Calculated properties

Within PBE, LaMnSi (P4/nmm, no. 129) is found to have a DOS within ~0.2 eV of EF of 0.671 states/eV per atom, a spin polarization near the Fermi level of -62.31 % and a highest spin magnetic moment among all atomic sites of 1.923 μ_B. Measurements on LaMnSi (P4/nmm) find an ordered moment of 3.27 μB (powder, for Mn, 1.4 K, neutron diffraction).

Within PBEsol, a (110)-oriented CoAgAl2 surface (P4mm, no. 99) (9.0 Å thick film) is found to have a DOS within ~0.2 eV of EF of 0.650 states/eV per atom and a highest spin magnetic moment among all atomic sites of 0.498 μ_B.

Within optB88-vdW, a (010)-oriented HfTaSi surface (Pnma, no. 62) (3.6 Å thick film) is found to have a DOS within ~0.2 eV of EF of 0.779 states/eV per atom.

ZrGe (P63/mmc) was studied in PBEsol, where its DOS within ~0.2 eV of EF equals 0.365 states/eV per atom and its mean Fermi velocity ⟨vF⟩ equals 3.965 10⁵ m/s.

a (100)-oriented TiMoN surface (I-4m2, no. 119) (8.5 Å thick film) was studied in r²SCAN, where its DOS within ~0.2 eV of EF equals 0.674 states/eV per atom.

Within r²SCAN, a (100)-oriented MnP-type FeP surface (10.2 Å thick film) (remark: not the ground state) is found to have a DOS within ~0.2 eV of EF of 0.581 states/eV per atom, a spin polarization near the Fermi level of -50.19 % and a highest spin magnetic moment among all atomic sites of 1.871 μ_B.

HfWC (P3m1, no. 156) was studied in PBEsol, where its DOS within ~0.2 eV of EF equals 0.362 states/eV per atom and its mean Fermi velocity ⟨vF⟩ equals 2.247 10⁵ m/s.

a (110)-oriented CrAu4 surface (I4/m, no. 87) (4.6 Å thick film) was studied in RPBE, where its DOS within ~0.2 eV of EF equals 0.434 states/eV per atom, its spin polarization near the Fermi level equals 36.87 % and its highest spin magnetic moment among all atomic sites equals 4.058 μ_B.

Within PBE, PtPdSi2 (Pmc21) is found to have a DOS within ~0.2 eV of EF of 0.249 states/eV per atom.

Within PBE, a (001) film of MoPt (about 10 Å thick ({10-10} on the underlying hexagonal axes)) is found to have a DOS within ~0.2 eV of EF of 0.923 states/eV per atom.

Within optB86b-vdW, a (11-20)-oriented MoP surface (P-6m2, no. 187) (9.7 Å thick film) is found to have a DOS within ~0.2 eV of EF of 0.907 states/eV per atom.

PdNiBi2 (P-3m1, no. 164) was studied in PBE, where its DOS within ~0.2 eV of EF equals 0.586 states/eV per atom and its mean Fermi velocity ⟨vF⟩ equals 6.533 10⁵ m/s.

A two-dimensional crystal of TiSTe (P3m1, no. 156) (N = 3 layers) was studied in PBEsol (remark: doubtful), where its DOS within ~0.2 eV of EF equals 0.406 states/eV per atom.

InGaAsSb (P3m1) was studied in PBEsol, where its DOS within ~0.2 eV of EF equals 0.121 states/eV per atom.

Within r²SCAN, a (100)-oriented AlB2N2P surface (Imm2, no. 44) (6.4 Å thick film) is found to have a DOS within ~0.2 eV of EF of 0.076 states/eV per atom.

Within PBEsol, a (001)-oriented MoFe2B4 surface (Immm, no. 71) (6.3 Å thick film) is found to have a DOS within ~0.2 eV of EF of 0.577 states/eV per atom, a spin polarization near the Fermi level of -27.35 % and a highest spin magnetic moment among all atomic sites of 1.566 μ_B.